Computed values

When hafnium germanate (HfGeO₄) [Cmmm] is calculated with SevenNet-l3i5 (machine-learned potential), the cell volume per atom is 11.2 A^3/atom. As measured, HfGeO4 (I41/a) has a volume of 10.34 Å³/atom (diffraction).
We ran GGA-PBE on Ag1 Mn1 Pt1 Sn1 [F4̄3m] and found that its DOS within ~0.2 eV of EF is 0.360 states/eV per atom, its ⟨vF⟩ is 6.513 10⁵ m/s, its spin polarisation near the Fermi level is -6.33 % and its maximum site-projected spin moment is 4.180 μB.
When MnIrSi [Pnma] is calculated with GGA-PBEsol, the E_f is -0.52 eV atom⁻¹.
We ran RPBE on a nanosheet of Ga3 Se1 Te2 (biaxial in-plane strain ε = +4.5%) (remark: doubtful) and found that its ionization potential is 5.19 eV.
We ran GGA-PBE on O4 Ta1 V1 [Cmc2₁] (remark: not the ground state) and found that its cell volume per atom is 12.2 A^3/atom.
We ran GGA-PBEsol on rock-salt CsF [Fm-3m] (+1% biaxial strain in the (001) plane) and found that its cell volume per atom is 26.6 A^3/atom. As measured, unstrained CsF (Fm-3m) has a volume of 27.11 Å³/atom (diffraction).
When Ge1 O7 Si1 Y2 [Cm] is calculated with MACE-MPA-0 (machine-learned potential), the E_f is -3.08 eV atom⁻¹.
When Au1 Ge2 Rh1 [Pmn2₁] is calculated with GGA-PBE, the E_f is -0.23 eV atom⁻¹.
We ran GGA-PBEsol on Hf2Nb2CrN5 [I4/mmm] (-2.4% biaxial strain in the (001) plane) and found that its lattice strain perpendicular to the (001) planes is 1.539 %.
We ran GFN1-xTB (tight binding) on Mo2 Nb1 S8 W1 [Pmm2] and found that its DOS within ~0.4 eV of EF is 0.320 states/eV per atom, its Hill-averaged shear modulus GH is 24.68 GPa, its Hill-averaged Young's modulus is 64.35 GPa and its Poisson's ratio (Hill) is 0.304.
We ran GGA-PBE on Au5 Pd3 Sn8 [P3̄m1] (lattice fixed to that of Au₅Cu₃Sn₈) and found that its DOS within ~0.4 eV of EF is 0.403 states/eV per atom.
When Nb1 Re1 S4 [P6̄m2] is calculated with DFT-LDA (remark: doubtful: it includes the strain energy of another functional's geometry), the E_f is -0.87 eV atom⁻¹.
We ran MACE-MPA-0 (machine-learned potential) on Al4 As1 P3 [Cm] (-2.4% uniaxial strain parallel to [010]) and found that its cell volume per atom is 21.0 A^3/atom.
We ran GGA-PBEsol on Nb1 O10 Ta3 [Pm] (remark: doubtful) and found that its conduction-band effective mass is 0.44 mₑ.
We ran r²SCAN on tin dioxide (SnO₂) [P6₂22] and found that its softest optical mode frequency at q = 0 (negative if unstable) is -90.42 cm-1, its ε∞ (isotropic average) is 2.767, its orientationally averaged refractive index in the long-wavelength limit is 1.663 and its birefringence Δn (ne − no) is 0.017. In experiments on SnO2 (P42/mnm), the refractive index is 2.1. In experiments on SnO2 (cassiterite, P42/mnm), the size of the birefringence is 0.1 (single crystal, natural gem). In experiments on SnO2 (rutile, P42/mnm), the electronic permittivity is 4 (directional average).
We ran GGA-PBEsol on hafnium titanate (HfTiO₄) [P4/mmm] (remark: doubtful) and found that its conduction-band effective mass is 2.12 mₑ.
When silica (SiO₂) [P6₂22] (biaxially strained by +1.2% in the (0001) plane) is calculated with HSE06@PBE, the theoretical Eg (direct) is 7.686 eV. As measured, unstrained SiO2 (P42/mnm) has an optical gap of 8.75 eV (single crystal, 290 K, optical absorption threshold).
We ran MACE-MPA-0+D3(BJ) (machine-learned potential) on Y3GaO6 [Cmc21] and found that its cell volume per atom is 13.4 A^3/atom.
We ran GFN1-xTB (tight binding) on C1 N8 Si5 [I4̄] (-1% uniaxial strain parallel to [001]) and found that its theoretical bandgap is 2.92 eV.
We ran MS2 on Ba1 H1 Si1 Tl1 [P3m1] (remark: doubtful: it includes the strain energy of another functional's geometry) and found that its E_f is -0.21 eV atom⁻¹.
We ran HSE06@PBE on rhombohedral KAsF6 [R-3] (+3% uniaxial strain along [11-20], other dimensions held) and found that its theoretical bandgap is 7.25 eV.
When K1 O6 Sc1 Sn2 [P4/mmm] is calculated with MACE-MPA-0 (machine-learned potential) (remark: without LO-TO splitting), the ω_max(Γ) is 789 cm-1.
When Ge1 Si5 [I4̄m2] (biaxially strained by -1.5% in the (110) plane) is calculated with Tersoff (force field), the elastic strain energy is 4.199 meV per atom and the average of the two in-plane principal stresses (tension taken as positive) is -2.216 GPa.
We ran GW (G₀W₀@PBE) on tetragonal PTO (biaxially strained by +2.4% in the (100) plane) (remark: doubtful: the step to a band edge, which was taken from another method's bands, may not hold here) and found that its theoretical bandgap is 3.65 eV.